DFT results

[PET-OMat-S+D3(BJ) (machine-learned potential)] Al1 N4 Y3 (R3̄m), (112̄0) facet, 5.0 Å thick: surface energy = 2.54 J/m²
[GGA-PBE] ordered GaP₀.₅As₀.₅ (Pmn2₁), (100) facet, 4.0 Å thick: electron affinity = 3.72 eV
[GGA-PBEsol] ordered Cd₀.₂₅Zn₀.₇₅O (P3m1), (112̄0) facet, 6.6 Å thick: mean distance to the nearest neighbour = 1.929 Å, distance between the film's outermost nuclei = 5.517 Å, shortest distance between two atoms = 1.855 Å
[GGA-PBEsol] NiAs-type TiAs (P63/mmc), Cr substituting for Ti, under -0.8% of biaxial strain in the (0001) plane, 1 in 18: substitution energy = 1.79 eV
[r²SCAN+rVV10] orthorhombic GeSe, freestanding sheet, 1L (remark: doubtful: it relaxed to a cell whose proportions differ from the given one's by over 8%): cleavage energy = 0.46 J/m²
[GGA-PBEsol] Ba1 Bi1 Cl1 O2 (Cmcm): static dielectric constant = 13.4
[LDA (VWN)] α-Ta₂C: density of states within about 0.4 eV of the Fermi level = 0.286 states/eV per atom
[DFT-LDA] ordered Al₀.₅Ga₀.₅As (P3m1), (112̄0) facet, 16.0 Å thick: ionization energy = 5.30 eV
[GGA-PBEsol] Al5 Co4 Ti3 (Pm), Mn(Ti) defect (site 3 of 3), 1 out of 6: lattice constant a = 5.453 Å, lattice constant b = 3.522 Å, lattice constant c = 8.588 Å, mean distance from the doped site to its 12 nearest neighbours = 2.607 Å, change in volume per atom = -1.294 %
[GGA-PBEsol] Pt3 Se5 Te1 (P3m1) (remark: doubtful: the average over energy may be far from the value at the Fermi level itself, and can even change the other way): density of states within about 0.4 eV of the Fermi level = 0.289 states/eV per atom
[MEAM (force field)] hexagonal close-packed Y, (0001) facet, 8.4 Å thick: surface energy = 1.66 J/m²
[r2SCAN meta-GGA] Sc2GeSiO7 (Cm), N substituting for O (site 3 of 5), 4.76% N: net spin moment of the cell = 1 μB, largest spin moment on one atom = 0.580 μB
[HSEsol] WSTe (P63mc), sheet, 2 layers: calculated band gap = 0.50 eV
[WC] Zr2TiN3 (P-3m1): density of states within about 0.4 eV of the Fermi level = 0.358 states/eV per atom
[GGA-PBEsol] ScTaInC (P-6m2), neutral O interstitial, 32-atom cell, from the pure elements: formation energy = -3.74 eV
[GGA-PBEsol] BC8 Ge: density = 5.750 g/cm³, mean distance to the nearest neighbour = 2.456 Å, lattice constant a = 6.949 Å, mean distance from Ge to its 4 nearest neighbours = 2.488 Å; vs expt.: density = 5846 kg/m³ (δ, cubic, metastable, decompressed from high pressure), a = 6.932 Å (BC8, 298 K, metastable, recovered from high pressure, powder X-ray diffraction)
[r²SCAN+D3(BJ)] AgGaNBr (R3m), Si substituting for Ga, 1 in 7: substitution energy = -0.07 eV
[r2SCAN meta-GGA] GaS, Pb substituting for Ga in a sheet, 1 in 18 (remark: doubtful): net spin moment of the cell = 1 μB
[GGA-PBEsol] delta-WN (P6̄m2): density of states within about 0.2 eV of the Fermi level = 0.491 states/eV per atom, mean Fermi velocity = 7.334 10⁵ m/s
[DFT-LDA] InAl2Sb3 (P1), neutral Al-on-In antisite (site 2 of 2), 24-atom cell: calculated widest gap near the Fermi level = 0.695 eV, calculated gap between filled and empty levels = 0.695 eV
[GGA-PBE] C1 P4 Ti5 (C2/m): density of states within about 0.4 eV of the Fermi level = 0.547 states/eV per atom
[DFT-LDA] Li1 Zn1, (001) surface slab, film thickness ~7 Å: work function = 3.53 eV
[GGA-PBEsol] Pt1 Te1 (R3̄m), (101̄1) facet, 10.1 Å thick: calculated band gap = 0.00 eV; vs expt.: bulk Pt1 Te1 (R-3m): band gap = 0 eV (a metal, no gap)
[PET-OMat-S+D3(BJ) (machine-learned potential)] Ga1 In3 S2 Se2 (P3m1), Inᵢ (q = 0) defect, pure-element reservoirs, 32-atom supercell: formation energy = 1.04 eV
[optB86b-vdW] Mo1 Re1 S4 (Pm), freestanding sheet, thickness of 3 layers: work function = 4.64 eV
[r2SCAN meta-GGA] ordered Zr₀.₂₅Ti₀.₇₅O₂ (I4̄2m): volume = 10.3 Å³ per atom
[r2SCAN meta-GGA] As1 In6 P4 Sb1 (Cm), Se(P) defect (site 1 of 4), 25% Se doping: calculated gap between filled and empty levels = 0.000 eV
[GGA-PBEsol] ordered Ga₀.₄Al₀.₆As (R3m), (112̄0) facet, 6.1 Å thick: calculated smallest direct gap = 0.414 eV
[HSE06@PBE] ordered SnS₁.₅Se₀.₅ (Pm): calculated smallest direct gap = 1.463 eV
[PW91] rock salt AgCl, (001) facet, 13.6 Å thick: calculated band gap = 0.98 eV; vs expt.: bulk AgCl (Fm-3m): band gap = 3.2 eV (indirect)
[GGA-PBEsol] Hf2AlRu3 (P-3m1): longitudinal speed of sound in a polycrystal = 5.335 km/s, transverse speed of sound in a polycrystal = 2.855 km/s, elastic Debye temperature = 381.9 K
[GGA-PBE] Mo1 Nb1 S8 Ta1 V1 (Pmmm) (remark: doubtful: the cell and its end members may not have kept one structure): energy of mixing from NbMoV2S8 and NbMoTa2S8 in the Pmmm structure = -6.588 meV/atom